Calculations on Cd2ZnS2Te [Cm] with DFT-HSE06 yield a calculated band gap of 0.49 eV.
With LDA (VWN), we obtain for Sc2FeRuCo4C2 [I4/mmm] a density of states within about 0.4 eV of the Fermi level of 0.756 states/eV per atom, a spin polarisation near the Fermi level of -17.29 % and a largest spin moment on one atom of 0.431 μB.
In the lab, ZnO (P63mc) shows an ionisation energy of 7.3 eV (n-type, photoelectric emission). Calculations on a (11-20)-oriented surface of ZnO (zinc oxide) [R3m] (d_slab = 4.8 Å) with DFT-PBEsol yield an ionization energy of 5.99 eV.
Calculations on La2ScRh4Ge3 (lanthanum scandium rhodium germanide) [C222] with HISS yield a density of states within about 0.4 eV of the Fermi level of 0.411 states/eV per atom.
With BEEF-vdW, we obtain for a neutral vacant Ti site (Va_Ti) in Ti-Pd compound TiPd4 [I4/m] (30-atom supercell, Pd-rich conditions) (remark: doubtful: it includes the strain energy of another functional's geometry) a defect formation energy of 0.59 eV.
Calculations on Zr5Si3N [P-31m] with DFT-r2SCAN yield a density of states within about 0.4 eV of the Fermi level of 0.411 states/eV per atom.
With DFT-HSE06, we obtain for Zn substituting for Ga (5-fold site) in SrPtCuGa2 [P4/nmm] (6.25% Zn) a density of states within about 0.4 eV of the Fermi level of 0.376 states/eV per atom.
In the lab, PbSe0.5Te0.5 (alloy, Fm-3m) shows a band gap of 0.3 eV (300 K, optical gap). Calculations on Pb2SeTe [Pmn21] with HISS yield a calculated band gap of 1.04 eV.
Calculations on Au on the Cd site (Au_Cd) (site 2 of 2) in Cd5HgSe6 (cadmium mercury selenide) [P31m] (1 out of 15) with MACE-MPA-0 (machine-learned potential) yield a substitution energy of 1.52 eV.
With optB88-vdW, we obtain for Bi on the Ge site (Bi_Ge) (4-fold site) in Sn2Ge3SiN8 [Imm2] (1 out of 6) a calculated gap between filled and empty levels of 0.000 eV.
With DFT-PBEsol, we obtain for a (001)-oriented surface of Pt-Sn compound Pt8Sn [I4/mmm] (d_slab = 4.0 Å) a surface energy of 1.97 J/m2.
With DFT-PBEsol, we obtain for a neutral Te vacancy in Rb2TeN2 [C2/c] (30-atom cell) (remark: doubtful: the cell isn't fully relaxed) a net spin moment of the cell of 0.030 μB and a largest spin moment on one atom of 0.040 μB.
Experiment gives undoped Si (Si24, orthorhombic, Cmcm) a band gap of 1.3 eV (direct, approximate value). With DD-RSH-CAM, we obtain for Ti at a substitutional site (Ti_Si) (site 3 of 3) in open-framework Si (Si24) (1 out of 36) a calculated widest gap near the Fermi level of 0.929 eV and a calculated gap between filled and empty levels of 0.929 eV.
Calculations on the (100) surface of Sc4TiN4 [I4/m] (13.9 Å film) with HISS yield a density of states within about 0.2 eV of the Fermi level of 0.254 states/eV per atom.
Calculations on HfTi3C2 (hafnium titanium carbide) [P-3m1] with DFT-PBEsol yield a bulk modulus of 138 GPa.
With DD-r²SCANH, we obtain for S on the Se site (S_Se) (site 2 of 2) in NaCrSe2 (sodium chromium selenide) [R3m] (1 out of 14) a calculated widest gap near the Fermi level of 1.375 eV, a calculated gap between filled and empty levels of 1.375 eV, a net spin moment of the cell of 21 μB and a largest spin moment on one atom of 3.220 μB.
With DFT-r2SCAN, we obtain for a (001)-oriented surface of NbFeGe (niobium iron germanide) [Pnma] (d_slab = 10.5 Å) a net moment of 0.89 μB/atom.
Calculations on Sn on the Ge site (Sn_Ge) (next to 2 C and 2 Si) in Ge2Si7C [Imm2] (doped with 25% tin) with DFT-HSE06 yield a calculated widest gap near the Fermi level of 0.276 eV and a calculated gap between filled and empty levels of 0.276 eV.
Calculations on Al on the Ga site (Al_Ga) (site 1 of 3) in Sr-Ir-Pt-Ga compound Sr2Ir3PtGa4 [P-4m2] (1 out of 16) with DFT-r2SCAN yield a lattice constant a of 4.292 Å, a lattice constant c of 10.36 Å, a mean distance from the doped site to its 4 nearest neighbours of 2.515 Å and a change in volume per atom of -0.049 %.
Calculations on a 2D form of tetragonal antiperovskite Li2HOCl (2-layer) with DFT (LDA) (remark: doubtful) yield an electron affinity of 8.69 eV.
Calculations on the (010) surface of CoPt2Ni3 [Cm] (5.3 Å film) with DFT-PBEsol (remark: doubtful: the cells may differ in a second way, such as a distortion that only some of them made, so their differences needn't come from the stated change) yield a net moment of 0.80 μB/atom.
With DFT-r2SCAN, we obtain for a neutral Mo-on-vanadium antisite (Mo_V) in Ta-V-Mo compound Ta2V3Mo [R-3m] (24-atom supercell, referenced to the pure elements) a defect formation energy of 0.10 eV.
Measurements on CuAlBr4 (P-42c) find a volume of 29.04 Å³/atom (293 K, diffraction). With PET-OMat-S (machine-learned potential), we obtain for CuAlBr4 (copper aluminum bromide) [C2] a volume of 32.2 Å³/atom.
Calculations on a neutral Tl vacancy in Cs2TlCl5 [I4mm] (32-atom cell, from the pure elements) with DFT-r2SCAN yield a defect formation energy of 4.40 eV.
With rVV10, we obtain for Br on the Se site (Br_Se) (site 4 of 4) in SnSb4Se7 [P-3m1] (1 out of 28) a calculated gap between filled and empty levels of 0.000 eV.
With PET-MAD-S 1.6 (machine-learned potential), we obtain for the Mg-In-Bi compound Mg2In5Bi [Pbam] a shear modulus (Hill average) of 6.34 GPa, a Young's modulus (Hill average) of 18.13 GPa, a Poisson's ratio (Hill average) of 0.429, a longitudinal speed of sound in a polycrystal of 2.728 km/s, a transverse speed of sound in a polycrystal of 0.961 km/s and an elastic Debye temperature of 111.0 K.
With r²SCAN+rVV10, we obtain for Co on the Bi site (Co_Bi) in tetragonal scheelite BiVO4 (1 out of 4) a net spin moment of the cell of 4 μB and a largest spin moment on one atom of 2.923 μB.
Calculations on AgCdAlTe3 [Cm] with DFT-HSE06 yield a calculated widest gap near the Fermi level of 1.284 eV and a calculated gap between filled and empty levels of 1.284 eV.
With DFT-r2SCAN, we obtain for a neutral vacant Al site (Va_Al) in Mn-Fe-Al compound Mn2FeAl [F-43m] (periodic cell with 32 atoms) (remark: doubtful: a reported test of magnetic order or of stability may not show what is said of it) a net spin moment of the cell of 73.67 μB and a largest spin moment on one atom of 3.920 μB.
Calculations on a (11-20)-oriented surface of Pb3SnO6 (lead tin oxide) [R-3] (d_slab = 8.9 Å) with DFT-HSE06 (remark: doubtful: the cells may differ in a second way, such as a distortion that only some of them made, so their differences needn't come from the stated change) yield an electron affinity of 3.97 eV.
With r²SCAN+D3(BJ), we obtain for the (110) surface of MgAuSb [F-43m] (6.8 Å film) a density of states within about 0.2 eV of the Fermi level of 0.274 states/eV per atom.
Calculations on a (11-20)-oriented KMgSbCl6 surface [P312] (d_slab = 13.4 Å) with DFT-HSE06 yield an electron affinity of 3.06 eV.